Relaxed structures from a DFT study of Mn on Ti's site in Pb2ZrTiO6 (R3m)

They can include metastable forms and reference structures, such as a clean host or a free molecule. Learned potentials proposed many of the starting structures, and made any amorphous part.

A periodic cell (MnO36Pb12Ti5Zr6, charge +3), relaxed in r2SCAN with forces of up to 0.17 eV/Å left:
60
Lattice="5.7339 -6.621 -4.7477 -2.867 8.2762 -4.7477 5.7339 6.621 4.7477" pbc="T T T"
O 3.094 0.148 -7.58
O 4.074 2.552 -7.543
Mn 2.874 1.648 -6.288
O 4.238 1.062 -5.404
O 2.645 3.116 -5.428
O 5.503 -1.639 -5.325
O 4.401 5.522 -5.304
O 1.538 5.873 -5.334
O 7.241 5.927 -5.262
Pb 5.759 3.314 -4.77
Zr 8.594 4.993 -3.859
Zr 5.792 -0.058 -3.849
Zr 2.885 5.023 -3.839
O 3.023 -3.203 -2.896
O 4.098 -0.701 -2.893
O 0.21 1.753 -2.874
O 4.284 3.915 -2.872
O 7.011 4.175 -2.869
O 1.243 4.296 -2.861
O 7.093 -1.11 -2.806
O 5.849 1.711 -2.847
O 3.12 6.706 -2.836
O 7.207 8.831 -2.824
O 1.46 8.887 -2.839
O 4.156 9.213 -2.841
Pb 5.845 -3.301 -2.463
Pb 2.916 1.565 -2.459
Pb 8.566 1.764 -2.46
Pb 0.017 6.524 -2.449
Pb 5.661 6.707 -2.425
Ti 2.904 -1.689 -1.494
Ti 8.632 -1.682 -1.459
Ti 0.011 3.266 -1.498
Ti 5.713 3.323 -1.501
Ti 2.836 8.302 -1.469
O 7.422 7.323 -0.695
O 10.11 2.324 -0.568
O 5.575 4.994 -0.574
O 1.486 7.318 -0.55
O 4.432 7.646 -0.55
O 8.409 -0.07 -0.493
O 2.713 -0.026 -0.545
O 4.354 2.373 -0.525
O 1.467 2.614 -0.502
O 7.215 2.586 -0.539
O 2.687 9.926 -0.529
O 4.409 12.25 -0.547
Pb 5.784 0.086 -0.088
Pb 2.878 4.833 -0.078
Pb 8.582 4.956 -0.023
Pb 5.699 9.931 -0.035
Zr 2.881 1.6 0.909
Zr 8.641 1.639 0.885
Zr 5.644 6.582 0.933
O 3.005 3.373 1.887
O 7.145 5.612 1.876
O 4.1 5.869 1.927
O 4.292 10.533 1.851
Pb 5.801 3.285 2.268
Pb 5.759 6.617 4.666

A periodic cell (MnO36Pb12Ti5Zr6, charge +1, atomic moments summing to 2 μB), relaxed in r2SCAN with forces of up to 0.29 eV/Å left:
60
Lattice="5.7339 -6.621 -4.7477 -2.867 8.2762 -4.7477 5.7339 6.621 4.7477" pbc="T T T"
O 4.185 2.432 -7.562
Pb 2.884 4.883 -7.161
Mn 2.867 1.654 -6.33
O 4.224 0.879 -5.358
O 5.705 -1.627 -5.326
O 2.87 3.26 -5.33
O 1.426 5.772 -5.316
O 4.319 5.763 -5.302
O 7.174 5.814 -5.297
Pb 2.879 -1.585 -4.763
Pb 0.046 3.301 -4.796
Pb 5.686 3.279 -4.777
Zr 5.763 -0.021 -3.861
Zr 2.87 4.958 -3.876
Zr 8.605 4.978 -3.864
O 7.247 -0.877 -2.854
O 4.201 -0.843 -2.866
O 5.714 1.754 -2.865
O 1.339 4.097 -2.862
O 4.373 4.07 -2.854
O 7.078 4.081 -2.873
O 2.866 6.707 -2.87
O 1.508 9.038 -2.865
O 4.211 9.065 -2.866
O 8.588 6.749 -2.831
O 7.269 9.052 -2.81
Pb 2.888 1.655 -2.469
Pb 8.622 1.701 -2.43
Pb 0.016 6.644 -2.425
Pb 5.764 6.643 -2.42
Ti 2.874 -1.65 -1.496
Ti 8.609 -1.661 -1.488
Ti 0.008 3.313 -1.499
Ti 5.739 3.304 -1.498
Ti 2.87 8.288 -1.492
O 2.848 0.002 -0.551
O 7.17 2.479 -0.553
O 10.043 2.476 -0.555
O 5.749 4.987 -0.585
O 1.417 7.463 -0.56
O 4.312 7.466 -0.566
O 7.236 7.484 -0.606
O 2.857 9.943 -0.561
O 4.298 12.428 -0.555
O 8.613 -0.005 -0.545
O 1.428 2.5 -0.545
O 4.305 2.491 -0.531
Pb 5.748 0.013 -0.032
Pb 2.883 4.938 -0.035
Zr 2.858 1.643 0.882
Zr 8.618 1.653 0.88
Zr 5.729 6.623 0.869
O 2.872 3.407 1.885
O 8.592 3.428 1.858
O 4.237 5.745 1.884
O 7.247 5.751 1.878
O 5.744 8.38 1.878
O 4.37 10.688 1.879
Pb 5.747 3.314 2.314
Pb 5.737 6.607 4.677

A periodic cell (MnO36Pb12Ti5Zr6, charge -1, atomic moments summing to 3.8 μB), relaxed in r2SCAN with forces of up to 0.14 eV/Å left:
60
Lattice="5.7339 -6.621 -4.7477 -2.867 8.2762 -4.7477 5.7339 6.621 4.7477" pbc="T T T"
O 4.228 2.418 -7.588
Pb 2.883 4.918 -7.113
Mn 2.864 1.658 -6.317
O 5.702 -1.647 -5.303
O 4.269 0.821 -5.31
O 2.877 3.47 -5.259
O 7.167 5.767 -5.346
O 1.42 5.859 -5.272
O 4.316 5.859 -5.273
Pb 2.876 -1.542 -4.804
Pb 0.107 3.306 -4.787
Pb 5.613 3.278 -4.8
Zr 5.726 0.004 -3.88
Zr 8.6 4.869 -3.908
Zr 2.868 4.991 -3.836
O 8.602 6.643 -2.99
O 4.187 -0.838 -2.858
O 7.256 -0.826 -2.858
O 5.684 1.759 -2.878
O 7.074 4.052 -2.861
O 2.866 6.773 -2.862
O 1.508 9.064 -2.88
O 4.242 9.058 -2.877
O 1.347 4.101 -2.838
O 4.373 4.091 -2.83
O 7.251 9.03 -2.797
Pb 8.626 1.628 -2.415
Pb 2.891 1.691 -2.441
Pb -0.096 6.67 -2.427
Pb 5.836 6.666 -2.423
Ti 2.875 -1.652 -1.502
Ti 8.615 -1.662 -1.495
Ti -0.001 3.316 -1.489
Ti 5.752 3.315 -1.5
Ti 2.868 8.255 -1.513
O 2.798 0.016 -0.567
O 8.657 0.004 -0.556
O 7.165 2.443 -0.558
O 1.437 2.509 -0.555
O 4.302 2.471 -0.556
O 10.051 2.465 -0.554
O 5.744 4.946 -0.556
O 4.286 7.435 -0.553
O 1.421 7.459 -0.56
O 2.879 9.927 -0.616
O 4.305 12.391 -0.587
O 7.176 7.401 -0.549
Pb 5.757 0.027 -0.027
Pb 2.865 4.989 -0.028
Pb 2.897 14.812 -0.043
Zr 2.862 1.662 0.87
Zr 8.638 1.668 0.884
Zr 5.749 6.632 0.86
O 2.811 3.423 1.876
O 8.638 3.404 1.896
O 4.219 5.737 1.868
O 7.229 5.701 1.876
O 5.757 8.371 1.884
O 4.386 10.672 1.884
Pb 5.775 3.318 2.294

A periodic cell (MnO36Pb12Ti5Zr6, charge -3), relaxed in r2SCAN with forces of up to 0.14 eV/Å left:
60
Lattice="5.7339 -6.621 -4.7477 -2.867 8.2762 -4.7477 5.7339 6.621 4.7477" pbc="T T T"
O 4.298 2.393 -7.582
Pb 2.925 4.754 -7.151
Mn 2.891 1.641 -6.39
O 5.912 -1.652 -5.306
O 7.095 5.703 -5.266
O 4.246 5.93 -5.284
O 4.295 0.704 -5.249
O 3.009 3.339 -5.246
O 1.331 5.66 -5.235
Pb 2.806 -1.294 -4.958
Pb 5.596 3.189 -4.818
Pb 0.089 3.363 -4.815
Zr 5.7 -0.051 -3.877
Zr 2.889 4.976 -3.899
Zr 8.598 4.951 -3.903
O 7.364 -0.708 -2.869
O 5.64 1.724 -2.866
O -1.24 4.211 -2.862
O 4.45 4.158 -2.852
O 4.305 8.896 -2.895
O 1.604 9.186 -2.857
O 4.279 -1.014 -2.82
O 1.476 3.929 -2.834
O 7.174 3.954 -2.818
O 8.533 6.644 -2.796
O 2.715 6.71 -2.834
O 7.257 9.117 -2.819
Pb 8.499 1.583 -2.46
Pb 2.859 1.78 -2.453
Pb -0.061 6.641 -2.438
Pb 5.862 6.795 -2.441
Ti 2.893 -1.653 -1.537
Ti 8.624 -1.677 -1.507
Ti -0.019 3.311 -1.524
Ti 5.757 3.345 -1.532
Ti 2.87 8.272 -1.516
O 8.735 0.01 -0.57
O 7.084 2.327 -0.552
O 4.229 2.576 -0.584
O 3.049 9.93 -0.572
O 2.954 -0.017 -0.518
O 1.371 2.355 -0.548
O 10.019 2.576 -0.513
O 5.843 4.923 -0.518
O 4.248 7.343 -0.543
O 7.142 7.428 -0.494
O 1.402 7.571 -0.533
O 4.213 12.533 -0.532
Pb 0.065 0.001 -0.013
Pb 5.786 0.009 -0.027
Pb 2.879 4.98 -0.036
Zr 2.885 1.643 0.846
Zr 8.649 1.703 0.847
Zr 5.738 6.65 0.866
O 2.699 3.41 1.895
O 4.301 5.601 1.89
O 7.289 5.802 1.905
O 5.623 8.355 1.922
O 8.417 3.33 2.005
Pb 5.86 3.37 2.288

A periodic cell (MnO36Pb12Ti5Zr6, charge -3, atomic moments summing to 3.9 μB), relaxed in r2SCAN with forces of up to 0.24 eV/Å left:
60
Lattice="5.7339 -6.621 -4.7477 -2.867 8.2762 -4.7477 5.7339 6.621 4.7477" pbc="T T T"
O 4.423 2.181 -7.712
O 1.632 2.72 -7.715
Mn 2.861 1.667 -6.247
O 5.967 -1.727 -5.252
O 4.283 0.486 -5.271
O 3.139 3.48 -5.273
O 7.068 5.557 -5.32
O 1.325 5.675 -5.264
O 4.238 6.006 -5.216
Pb 2.901 -1.552 -4.838
Pb 5.656 3.355 -4.849
Pb 5.736 -6.609 -4.742
Zr 5.749 0.005 -3.877
Zr 8.591 4.935 -3.906
Zr 2.873 4.988 -3.87
O 8.307 6.659 -2.953
O 4.316 -1.061 -2.858
O 1.618 -0.685 -2.86
O 7.37 -0.735 -2.852
O 5.529 1.73 -2.857
O 1.445 3.903 -2.853
O 1.629 9.233 -2.857
O 7.208 3.886 -2.843
O 4.47 4.237 -2.844
O -1.253 4.284 -2.843
O 2.696 6.751 -2.849
O 4.37 8.883 -2.822
Pb 2.901 1.664 -2.46
Pb 8.592 1.705 -2.457
Pb 5.762 -3.376 -2.436
Pb -0.086 6.703 -2.443
Pb 5.798 6.701 -2.43
Ti 2.888 -1.654 -1.512
Ti 8.595 -1.629 -1.508
Ti 0.014 3.327 -1.5
Ti 5.739 3.348 -1.53
Ti 2.863 8.264 -1.515
O 3.083 0.014 -0.607
O 1.328 2.297 -0.561
O 4.216 2.608 -0.553
O 9.921 2.675 -0.59
O 4.223 12.564 -0.558
O 8.775 0.011 -0.543
O 7.065 2.291 -0.548
O 5.879 4.951 -0.524
O 4.125 7.24 -0.475
O 1.35 7.563 -0.529
O 6.892 7.604 -0.521
O 3.071 9.912 -0.547
Pb 5.783 0.021 -0.063
Pb 2.884 5.029 -0.066
Pb 5.763 9.887 -0.072
Zr 2.909 1.679 0.844
Zr 8.581 1.709 0.852
Zr 5.727 6.626 0.878
O 2.636 3.364 1.92
O 8.399 3.427 1.905
O 4.328 5.517 1.905
O 5.485 8.381 1.886
Pb 5.709 3.34 2.301

A periodic cell (MnO36Pb12Ti5Zr6, charge -2, atomic moments summing to 4.8 μB), relaxed in r2SCAN with forces of up to 0.26 eV/Å left:
60
Lattice="5.7339 -6.621 -4.7477 -2.867 8.2762 -4.7477 5.7339 6.621 4.7477" pbc="T T T"
O 4.416 2.232 -7.687
O 1.602 2.65 -7.708
Pb 2.905 4.9 -7.161
Mn 2.847 1.676 -6.241
O 5.935 -1.716 -5.256
O 4.297 0.53 -5.267
O 3.128 3.479 -5.253
O 7.072 5.622 -5.319
O 1.345 5.694 -5.265
O 4.238 6.009 -5.265
Pb 2.9 -1.52 -4.828
Pb 5.601 3.304 -4.834
Pb -2.838 8.273 -4.731
Zr 5.736 -0.005 -3.866
Zr 8.576 4.915 -3.901
Zr 2.859 4.986 -3.847
O 1.599 -0.727 -2.855
O 7.37 -0.727 -2.863
O 5.521 1.749 -2.88
O -1.257 4.25 -2.862
O 4.486 4.264 -2.851
O 8.421 6.647 -2.947
O 2.714 6.768 -2.858
O 4.357 8.89 -2.865
O 1.65 9.249 -2.868
O 4.308 -1.041 -2.848
O 1.451 3.92 -2.84
O 7.182 3.901 -2.834
Pb 2.885 1.658 -2.461
Pb 8.614 1.673 -2.457
Pb -0.179 6.661 -2.455
Pb 5.789 6.743 -2.429
Ti 2.888 -1.658 -1.494
Ti 8.612 -1.641 -1.498
Ti 0.011 3.319 -1.482
Ti 5.742 3.344 -1.509
Ti 2.838 8.244 -1.5
O 3.042 0.013 -0.594
O 8.756 0.012 -0.573
O 1.344 2.327 -0.559
O 7.05 2.324 -0.562
O 4.21 2.619 -0.595
O 9.934 2.653 -0.588
O 3.079 9.917 -0.577
O 4.244 12.54 -0.553
O 5.856 4.924 -0.516
O 4.147 7.279 -0.515
O 6.922 7.541 -0.516
O 1.368 7.587 -0.536
Pb 5.794 -0.003 -0.057
Pb 2.867 4.991 -0.053
Pb 5.757 9.896 -0.054
Zr 2.916 1.666 0.856
Zr 8.607 1.712 0.855
Zr 5.733 6.622 0.889
O 2.645 3.387 1.898
O 8.409 3.417 1.909
O 4.291 5.548 1.89
O 5.511 8.374 1.89
Pb 5.774 3.327 2.299

A periodic cell (MnO36Pb12Ti5Zr6, atomic moments summing to 2.9 μB), relaxed in r2SCAN with forces of up to 0.33 eV/Å left:
60
Lattice="5.7339 -6.621 -4.7477 -2.867 8.2762 -4.7477 5.7339 6.621 4.7477" pbc="T T T"
O 4.194 2.428 -7.562
Pb 2.884 4.905 -7.163
Mn 2.871 1.654 -6.335
O 5.708 -1.642 -5.314
O 4.256 0.853 -5.33
O 2.863 3.264 -5.332
O 1.43 5.78 -5.31
O 4.312 5.772 -5.303
O 7.179 5.828 -5.297
Pb 2.881 -1.565 -4.809
Pb 0.06 3.293 -4.798
Pb 5.676 3.272 -4.801
Zr 5.742 -0.009 -3.872
Zr 2.867 4.967 -3.864
Zr 8.604 4.952 -3.872
O 7.25 -0.863 -2.858
O 4.193 -0.838 -2.859
O 5.714 1.755 -2.869
O 1.345 4.081 -2.858
O 4.366 4.06 -2.858
O 7.084 4.09 -2.858
O 2.87 6.715 -2.87
O 1.506 9.041 -2.865
O 4.218 9.059 -2.869
O 8.596 6.743 -2.825
O 7.266 9.038 -2.817
Pb 2.904 1.664 -2.466
Pb 8.622 1.685 -2.433
Pb -0.015 6.657 -2.423
Pb 5.781 6.655 -2.43
Ti 2.878 -1.658 -1.502
Ti 8.603 -1.656 -1.493
Ti 0.01 3.312 -1.5
Ti 5.742 3.312 -1.505
Ti 2.87 8.287 -1.497
O 2.842 0.005 -0.552
O 7.165 2.467 -0.556
O 10.052 2.452 -0.55
O 5.735 4.975 -0.575
O 1.426 7.462 -0.559
O 4.303 7.466 -0.561
O 7.217 7.461 -0.577
O 2.861 9.948 -0.567
O 8.61 -0.005 -0.546
O 1.421 2.487 -0.537
O 4.306 2.483 -0.539
O 4.294 12.437 -0.546
Pb 5.75 0.013 -0.029
Pb 2.88 4.968 -0.033
Zr 2.87 1.651 0.869
Zr 8.612 1.674 0.878
Zr 5.746 6.629 0.863
O 2.862 3.41 1.881
O 8.601 3.41 1.893
O 4.23 5.745 1.876
O 7.239 5.73 1.882
O 5.739 8.377 1.88
O 4.361 10.689 1.897
Pb 5.753 3.343 2.315
Pb 5.737 6.608 4.658

A periodic cell (MnO36Pb12Ti5Zr6, charge +2, atomic moments summing to 1.1 μB), relaxed in r2SCAN with forces of up to 0.18 eV/Å left:
60
Lattice="5.7339 -6.621 -4.7477 -2.867 8.2762 -4.7477 5.7339 6.621 4.7477" pbc="T T T"
O 3.059 0.113 -7.557
O 4.125 2.557 -7.537
Pb 2.92 4.923 -7.132
Mn 2.861 1.651 -6.344
O 5.527 -1.643 -5.324
O 4.329 1.004 -5.322
O 2.713 3.257 -5.341
O 4.378 5.628 -5.325
O 1.507 5.9 -5.308
O 7.231 5.923 -5.277
Pb 2.865 -1.576 -4.797
Pb 5.646 3.26 -4.808
Zr 5.734 -0.014 -3.873
Zr 2.85 4.948 -3.862
Zr 8.581 4.957 -3.858
O 3.05 -3.202 -2.869
O 7.134 -1.068 -2.862
O 4.11 -0.706 -2.858
O 0.188 1.743 -2.853
O 4.309 3.918 -2.881
O 3.092 6.698 -2.857
O 4.164 9.2 -2.852
O 5.891 1.729 -2.839
O 1.287 4.209 -2.827
O 7.031 4.185 -2.825
O 1.453 8.907 -2.847
O 7.217 8.901 -2.803
Pb 2.872 1.631 -2.488
Pb 8.581 1.699 -2.431
Pb -0.083 6.624 -2.444
Pb 5.717 6.648 -2.431
Ti 2.87 -1.657 -1.5
Ti 8.626 -1.671 -1.493
Ti 0.01 3.3 -1.503
Ti 5.738 3.298 -1.494
Ti 2.847 8.277 -1.485
O 2.687 0.007 -0.558
O 10.097 2.331 -0.574
O 5.574 4.975 -0.578
O 7.314 7.332 -0.583
O 4.395 7.593 -0.556
O 2.742 9.937 -0.557
O 4.36 12.328 -0.552
O 8.428 -0.023 -0.539
O 4.355 2.371 -0.536
O 1.464 2.609 -0.501
O 7.219 2.582 -0.521
O 1.513 7.329 -0.54
Pb 5.742 9.888 -0.07
Pb 5.805 0.003 -0.027
Pb 2.862 4.93 -0.033
Zr 2.885 1.639 0.879
Zr 8.64 1.655 0.886
Zr 5.727 6.618 0.868
O 3.039 3.402 1.889
O 7.17 5.6 1.879
O 4.144 5.887 1.904
O 4.31 10.559 1.867
Pb 5.773 3.285 2.305
Pb 5.764 6.596 4.668

A periodic cell (MnO36Pb12Ti5Zr6, charge -1, atomic moments summing to 3.8 μB), relaxed in r2SCAN with forces of up to 0.24 eV/Å left:
60
Lattice="5.7339 -6.621 -4.7477 -2.867 8.2762 -4.7477 5.7339 6.621 4.7477" pbc="T T T"
O 4.23 2.437 -7.583
Pb 2.94 4.904 -7.134
Mn 2.825 1.626 -6.323
O 7.216 5.799 -5.357
O 5.59 -1.665 -5.302
O 4.265 0.841 -5.309
O 2.992 3.438 -5.252
O 1.456 5.835 -5.297
O 4.347 5.816 -5.263
Pb 5.428 3.205 -4.873
Pb 2.914 -1.594 -4.818
Pb -2.786 8.186 -4.807
Zr 5.767 -0.034 -3.903
Zr 8.484 4.843 -3.914
Zr 2.799 4.958 -3.831
O 8.76 6.622 -3.005
O 4.134 -0.793 -2.876
O 5.576 1.728 -2.876
O 2.968 6.744 -2.854
O 1.548 9.05 -2.859
O 4.271 9.047 -2.878
O 7.191 -0.912 -2.825
O 1.288 4.094 -2.822
O 4.33 4.085 -2.829
O 7.044 4.056 -2.786
O 7.259 8.993 -2.797
Pb 3.043 1.593 -2.479
Pb 8.754 1.568 -2.454
Pb -0.291 6.541 -2.5
Pb 5.639 6.649 -2.433
Ti 2.884 -1.688 -1.502
Ti 8.617 -1.684 -1.502
Ti 0.032 3.278 -1.486
Ti 5.769 3.294 -1.507
Ti 2.803 8.227 -1.516
O 8.613 -0.013 -0.558
O 4.26 2.423 -0.572
O 10.013 2.444 -0.582
O 4.302 7.43 -0.57
O 2.963 9.9 -0.593
O 4.358 12.314 -0.576
O 2.764 -0.029 -0.542
O 7.105 2.422 -0.512
O 1.383 2.498 -0.499
O 5.61 4.904 -0.512
O 7.178 7.334 -0.545
O 1.457 7.432 -0.505
Pb 5.634 9.921 -0.065
Pb 5.837 0.027 -0.048
Pb 2.97 4.937 -0.049
Zr 5.782 6.618 0.849
Zr 2.891 1.626 0.868
Zr 8.672 1.643 0.873
O 4.349 10.689 1.848
O 2.856 3.397 1.879
O 8.646 3.398 1.874
O 7.179 5.643 1.914
O 4.157 5.803 1.852
O 5.641 8.357 1.894
Pb 5.836 3.278 2.272

A periodic cell (MnO78Pb26Ti12Zr13, charge +3), relaxed in r2SCAN:
130
Lattice="11.4679 -3.3105 4.7477 8.6009 1.6552 -9.4954 2.867 8.2762 9.4954" pbc="T T T"
O 9.802 2.531 -7.586
Mn 8.579 1.652 -6.294
O 7.368 0.78 -5.464
O 9.93 1.033 -5.464
O 8.43 3.132 -5.452
O 12.871 0.75 -5.332
O 15.771 0.881 -5.283
Pb 11.487 3.329 -4.748
Zr 11.532 -0.043 -3.832
Zr 17.213 -0.007 -3.831
Zr 8.586 5.041 -3.839
O 15.615 -0.785 -2.863
O 5.841 1.749 -2.891
O 11.524 1.739 -2.885
O 17.268 1.751 -2.866
O 10.027 3.972 -2.901
O 7.014 4.179 -2.891
O 12.725 4.165 -2.896
O 12.915 -1.009 -2.833
O 18.681 -1.029 -2.836
Pb 8.602 1.66 -2.433
Pb 14.375 1.674 -2.435
Pb 11.469 6.639 -2.423
Ti 14.332 -1.648 -1.465
Ti 5.714 3.286 -1.495
Ti 11.439 3.315 -1.494
Ti 17.192 3.3 -1.482
O 8.502 0.011 -0.579
O 4.306 2.405 -0.562
O 10.047 2.415 -0.568
O 15.818 2.372 -0.553
O 18.686 2.506 -0.591
O 7.18 2.556 -0.564
O 12.927 2.572 -0.569
O 11.355 4.973 -0.563
O 2.727 -0.008 -0.542
O 14.233 -0.011 -0.548
O 17.114 4.948 -0.543
O 12.926 7.372 -0.54
O 10.067 7.559 -0.549
Pb 5.694 0.012 -0.021
Pb 11.437 0.012 -0.025
Pb 17.144 0.023 0.002
Pb 8.585 4.959 -0.034
Pb 14.275 4.988 -0.034
Zr 2.826 1.63 0.906
Zr 8.571 1.657 0.891
Zr 14.296 1.677 0.887
Zr 11.431 6.646 0.903
Zr 17.184 6.62 0.883
O 11.552 -1.556 1.885
O 4.309 0.702 1.888
O 10.039 0.682 1.878
O 15.783 0.677 1.852
O 7.007 0.857 1.897
O 12.748 0.872 1.897
O 2.954 3.404 1.867
O 8.676 3.412 1.891
O 14.45 3.431 1.894
O 20.157 3.412 1.903
O 12.886 5.636 1.873
O 7.181 5.677 1.879
O 18.639 5.661 1.899
O 9.871 5.834 1.879
O 15.56 5.925 1.894
O 11.588 8.432 1.903
Pb 8.586 -1.641 2.327
Pb 14.27 -1.619 2.325
Pb 5.712 3.273 2.311
Pb 11.424 3.341 2.297
Pb 17.172 3.296 2.317
Pb 8.453 8.226 2.268
Pb 14.411 8.184 2.275
Ti 5.719 -0.009 3.263
Ti 11.434 0.008 3.255
Ti 8.569 4.973 3.254
Ti 14.301 4.961 3.264
Ti 20.05 4.98 3.272
O 10.048 -0.909 4.192
O 12.908 -0.745 4.199
O 5.615 1.646 4.194
O 11.332 1.655 4.187
O 17.067 1.657 4.167
O 7.181 4.083 4.195
O 12.916 4.072 4.193
O 18.656 4.076 4.196
O 4.315 4.211 4.193
O 10.05 4.237 4.19
O 15.789 4.264 4.199
O 19.94 6.619 4.211
O 8.504 6.667 4.156
O 14.134 6.668 4.164
Pb 8.588 1.635 4.715
Pb 14.315 1.604 4.706
Pb 5.65 6.578 4.712
Pb 11.465 6.593 4.735
Pb 17.281 6.59 4.695
Zr 5.732 3.31 5.641
Zr 11.436 3.312 5.614
Zr 17.16 3.291 5.624
Zr 8.512 8.24 5.662
O 12.861 2.282 6.641
O 9.885 2.5 6.631
O 15.581 2.533 6.642
O 17.372 5.048 6.638
O 5.793 5.057 6.647
O 11.555 5.077 6.603
O 4.299 7.295 6.637
O 10.053 7.323 6.6
O 12.735 7.514 6.582
O 7.177 2.337 6.659
O 7.006 7.487 6.652
Pb 11.498 0.127 7.017
Pb 8.572 4.941 7.074
Pb 14.313 4.954 7.07
Ti 14.325 1.644 8.007
Ti 5.698 6.617 8.024
Ti 11.446 6.645 7.99
O 12.92 0.656 8.905
O 14.202 3.286 8.941
O 10.072 5.712 8.927
O 15.831 5.677 8.94
O 7.186 5.865 8.934
O 12.932 5.872 8.91
O 18.736 5.908 8.921
Pb 11.441 3.397 9.461
Zr 14.312 4.973 10.383
O 12.726 4.199 11.377
O 8.642 6.72 11.384
Pb 14.324 4.964 14.193

A periodic cell (MnO78Pb26Ti12Zr13, charge +1, atomic moments summing to 2 μB), relaxed in r2SCAN:
130
Lattice="11.4679 -3.3105 4.7477 8.6009 1.6552 -9.4954 2.867 8.2762 9.4954" pbc="T T T"
O 9.925 2.425 -7.57
Mn 8.602 1.65 -6.341
O 12.891 0.833 -5.324
O 15.776 0.817 -5.306
O 7.214 0.855 -5.34
O 9.99 0.852 -5.343
O 8.601 3.256 -5.336
Pb 11.422 3.281 -4.791
Zr 11.459 0.007 -3.879
Zr 17.212 -0.009 -3.862
Zr 8.602 4.951 -3.878
O 12.974 -0.87 -2.881
O 15.683 -0.879 -2.876
O 17.213 1.747 -2.872
O 5.744 1.754 -2.871
O 11.458 1.757 -2.872
O 7.085 4.08 -2.869
O 10.118 4.08 -2.869
O 12.808 4.091 -2.865
O 18.741 -0.887 -2.822
Pb 8.608 1.657 -2.457
Pb 14.338 1.663 -2.428
Pb 11.471 6.618 -2.431
Ti 14.339 -1.657 -1.502
Ti 5.734 3.305 -1.496
Ti 11.469 3.315 -1.495
Ti 17.206 3.306 -1.5
O 2.851 -0.001 -0.564
O 8.603 0 -0.572
O 14.326 0.001 -0.579
O 4.292 2.473 -0.559
O 7.165 2.479 -0.566
O 10.034 2.484 -0.569
O 12.902 2.479 -0.571
O 15.765 2.482 -0.576
O 18.64 2.463 -0.575
O 11.466 4.978 -0.559
O 17.207 4.961 -0.569
O 10.046 7.46 -0.565
O 12.893 7.465 -0.565
Pb 5.743 0.002 -0.027
Pb 11.475 0.007 -0.028
Pb 17.262 -0.027 -0.043
Pb 8.609 4.963 -0.027
Pb 14.34 4.962 -0.025
Zr 2.863 1.644 0.885
Zr 14.347 1.644 0.878
Zr 8.603 1.654 0.874
Zr 11.469 6.632 0.885
Zr 17.202 6.62 0.884
O 11.466 -1.564 1.88
O 4.382 0.77 1.88
O 7.083 0.773 1.879
O 10.118 0.766 1.879
O 12.823 0.765 1.88
O 15.857 0.764 1.877
O 2.86 3.401 1.875
O 8.607 3.411 1.875
O 14.337 3.408 1.872
O 20.077 3.392 1.872
O 7.252 5.734 1.877
O 12.986 5.747 1.874
O 15.683 5.738 1.875
O 18.729 5.737 1.876
O 9.951 5.756 1.877
O 11.466 8.4 1.925
Pb 8.61 -1.65 2.318
Pb 14.345 -1.648 2.318
Pb 5.742 3.317 2.321
Pb 11.475 3.313 2.32
Pb 17.212 3.3 2.319
Pb 8.644 8.292 2.324
Pb 14.32 8.294 2.328
Ti 8.603 4.965 3.25
Ti 14.336 4.962 3.248
Ti 5.741 -0.002 3.251
Ti 11.47 -0.003 3.25
Ti 20.07 4.963 3.25
O 10.042 -0.846 4.186
O 12.893 -0.848 4.188
O 5.743 1.654 4.175
O 11.467 1.653 4.176
O 17.199 1.655 4.174
O 4.307 4.137 4.171
O 7.169 4.142 4.181
O 10.037 4.131 4.17
O 12.903 4.128 4.169
O 15.773 4.139 4.175
O 18.639 4.131 4.173
O 8.614 6.632 4.172
O 14.322 6.63 4.169
O 20.088 6.619 4.184
Pb 8.609 1.66 4.726
Pb 14.337 1.653 4.722
Pb 5.748 6.62 4.722
Pb 17.2 6.627 4.722
Pb 11.474 6.682 4.706
Zr 5.722 3.303 5.628
Zr 11.469 3.315 5.63
Zr 17.206 3.31 5.63
Zr 8.611 8.281 5.617
O 7.248 2.42 6.623
O 9.941 2.442 6.624
O 12.995 2.439 6.623
O 15.686 2.424 6.622
O 5.734 5.067 6.624
O 11.468 5.07 6.62
O 17.189 5.07 6.619
O 4.394 7.397 6.621
O 7.096 7.41 6.622
O 10.126 7.404 6.621
O 12.811 7.406 6.623
Pb 11.477 -0.055 7.076
Pb 8.617 4.968 7.064
Pb 14.338 4.967 7.06
Ti 14.334 1.65 7.995
Ti 5.737 6.619 7.998
Ti 11.469 6.62 7.995
O 12.901 0.808 8.919
O 14.334 3.306 8.924
O 7.171 5.791 8.923
O 10.033 5.792 8.923
O 12.908 5.79 8.921
O 15.772 5.79 8.921
O 18.65 5.802 8.917
Pb 11.476 3.304 9.467
Zr 14.339 4.962 10.369
O 12.82 4.078 11.37
O 8.613 6.717 11.378
Pb 14.342 4.965 14.178
